Computed values

We ran PBE on the (100) surface of WP2 (space group Cmc21) (9.5 Å film) and found that its work function Φ is 4.8 eV.
We ran PBEsol on NiCuAl2(110) (space group P4/mmm, #123) (6.2 Å thick) and found that its work function Φ is 4.7 eV.
When B2 ScRu(110) (space group Pm-3m, #221) (13.6 Å thick) is calculated with r2SCAN, the work function Φ is 4.1 eV.
We ran PBEsol on Al2NP(11-20) (space group R-3m, #166) (7.8 Å thick) and found that its work function Φ is 4.7 eV.
When half-Heusler DyPtBi(110) (4.7 Å thick) is calculated with PBEsol, the work function Φ is 3.6 eV.
We ran LDA on the (0001) surface of Cu2ZrP2 (space group P-3m1) (6.1 Å film) and found that its work function Φ is 4.6 eV.
We ran optB88-vdW on MoGeSi(001) (space group Cmcm, #63) (7.0 Å thick) and found that its work function Φ is 4.3 eV.
We ran PBE on Nb3AsP2(010) (space group Imm2, #44) (5.1 Å thick) and found that its work function Φ is 4.5 eV.
We ran PBE on TiTaAl4(010) (space group Amm2, #38) (7.7 Å thick) and found that its work function Φ is 4.4 eV.
We ran optB88-vdW on a (110) film of ScNbGa2 (about 8 Å thick, with Ta for the outermost Nb) and found that its work function Φ is 4.0 eV.
When NiCuAl(110) (space group F-43m, #216) (3.9 Å thick) is calculated with LDA, the work function Φ is 4.7 eV.
When β-tin(110) (space group I41/amd, #141) (4.2 Å thick) is calculated with LDA, the work function Φ is 4.7 eV. When Sn (I41/amd) is measured, the work function is 4.42 eV.